First-principles data

We ran r²SCAN on Bi substituting for Te (site 2 of 2) in LaY2In3Te6 (space group C2/m) (1 in 18) and found that its ΔE_sub is 1.70 eV.
When the (100) surface of Y2NBi (space group P4/nmm) (6.8 Å film) is calculated with r²SCAN, the surface energy per unit area is 1.16 J/m2.
We ran PBEsol on vanadium-site Fe (Fe_V) (9-fold site) in V₃Al (space group P4/mmm, no. 123) (1-in-24 replacement) and found that its DOS within ~0.4 eV of E_F is 0.936 states/eV per atom, its spin polarisation in the vicinity of the Fermi level is 0.54 %, its net spin magnetization integrated over the cell is 0.497 Bohr magnetons and its largest local magnetic moment (spin contribution) is 0.386 Bohr magnetons.
As measured, Y2S3 (P21/m) has a volume of 23.57 Å³/atom (293 K, diffraction). When Y₂S₃ (space group Pnma, no. 62) is calculated with MACE-MPA-0 (machine-learned potential), the mean atomic volume is 21.9 A^3/atom.
We ran SCAN on Mg₂Zn₄S₅Te (space group Cm, no. 8) (remark: doubtful: it includes the strain energy of another functional's geometry) and found that its formation energy per atom is -1.07 eV/atom.
When the (100) surface of HfTiB₄ (space group I4̄m2, no. 119) (slab thickness = 4.8 Å) is calculated with SCAN+rVV10, the workfunction is 4.87 eV.
When a neutral Ge vacancy (site 5 of 5) in SnGe3 (space group C2) (36-atom cell, Sn-rich) is calculated with LDA (remark: doubtful: it includes the strain energy of another functional's geometry), the formation energy E_f is 1.99 eV.
As measured, CsYZnTe3 (Cmcm) has a = 4.386, b = 16.712, c = 11.61 Å (153 K, X-ray diffraction, on the paper's own axes). When CsYZnTe3 (space group Cmcm) is calculated with r²SCAN, the unit-cell edge length a is 4.421 Å, the lattice parameter b is 17.10 Å and the c-axis length is 11.73 Å.